ordered Ga0.2Al0.8P(11-20) surface [#160], 3.9 Å thick layer | HSE06 | theoretical electronic band gap: 2.96 eV
chalcopyrite AgGaSe2(110) surface, 8.4 Å thick layer | HSE06@PBE | theoretical electronic band gap: 2.37 eV; vs observed: bulk AgGaSe2 (I-42d): band gap 1.8 eV (powder, optical band gap)
YAlO3 [R-3c], (11-20) surface, 8.0 Å film | HSE06@PBE | theoretical electronic band gap: 5.49 eV
KHgAs(11-20) surface [#194], 4.5 Å thick layer | PBE+D3 | theoretical electronic band gap: 1.00 eV; vs observed: bulk KHgAs (P63/mmc): band gap 0.14 eV (single crystal, thermal activation fit of resistivity)
Ga4P3N [#215] | r²SCAN (remark: doubtful: the gap is so narrow that the bands may be crossed or inverted) | theoretical electronic band gap: 0.12 eV
ordered In0.75Ga0.25Te(100) surface [#121], 16.4 Å thick layer | LDA | theoretical electronic band gap: 0.00 eV
chalcopyrite CdGeAs2(110) surface, 8.4 Å thick layer | HSE06+D3(BJ) | theoretical electronic band gap: 1.15 eV; vs observed: bulk CdGeAs2 (chalcopyrite, I-42d): band gap 0.53 eV (298 K)
Ge2SnSiO8 [P1] | HSE03 | theoretical electronic band gap: 4.86 eV
Hf2AsO2Br [P21] | PBEsol0 | theoretical electronic band gap: 2.56 eV
PdNi(11-20) surface [#187], 8.1 Å thick layer | RPBE | theoretical electronic band gap: 0.00 eV
LiCuH2 [#122] | PBE+D3(BJ) | theoretical electronic band gap: 1.87 eV
Sb2SSeTe [#160], 2D slab, 1 layer thick | HSE06@PBE | theoretical electronic band gap: 1.48 eV
CaSrO4 [I422], (100) surface, 9.7 Å film | PBE0@PBE | theoretical electronic band gap: 4.78 eV
2H-WSSe, 2D slab, 2 ML | HSE06@PBE | theoretical electronic band gap: 1.50 eV; vs observed: WSSe (P3m1): optical gap 1.9 eV (film, 1 layer, 0 K, photoluminescence)
Hg3STe2 [#156] | r2SCAN0 | theoretical electronic band gap: 0.74 eV
Sb2SeTe2 [#160], 2D slab, 1 layer thick | r2SCAN+D3(BJ) | theoretical electronic band gap: 0.95 eV; vs observed: bulk Sb2SeTe2 (R-3m): band gap 0.34 eV (296 K, optical transmission)